Calculated properties

We ran r²SCAN on C<sub>2</sub>HfSi (space group Pmc2<sub>1</sub>) and found that its V/N is 12.7 A^3/atom.
When Cu<sub>2</sub>Ga<sub>2</sub>HfZr (space group P-6m2) is calculated with r²SCAN+SOC, the V/N is 16.2 A^3/atom.
We ran r²SCAN on Sr2Ge3S8 (space group C2/m) and found that its V/N is 23.2 A^3/atom.
When B19 PtV (space group Pmma) (at 5 GPa) is calculated with mBEEF, the V/N is 13.4 A^3/atom. Experiment gives PtV (P4/mmm) at ambient pressure a volume of 14.08 Å³/atom (diffraction).
We ran PET-OMAD-S (machine-learned potential) on Ca<sub>2</sub>Ni<sub>11</sub>PdV<sub>2</sub> (space group I4/mmm) (at 2 GPa) and found that its V/N is 12.2 A^3/atom.
We ran r²SCAN on Nb4HgAlC2 (space group P-6m2) and found that its V/N is 15.2 A^3/atom.
We ran r²SCAN on Ni2CuAl (space group P4/mmm) and found that its V/N is 11.2 A^3/atom.
We ran MACE-MPA-0 (machine-learned potential) on Hf8NiPd (space group P4/mmm) (+1% uniaxial strain along [110]) and found that its V/N is 20.2 A^3/atom.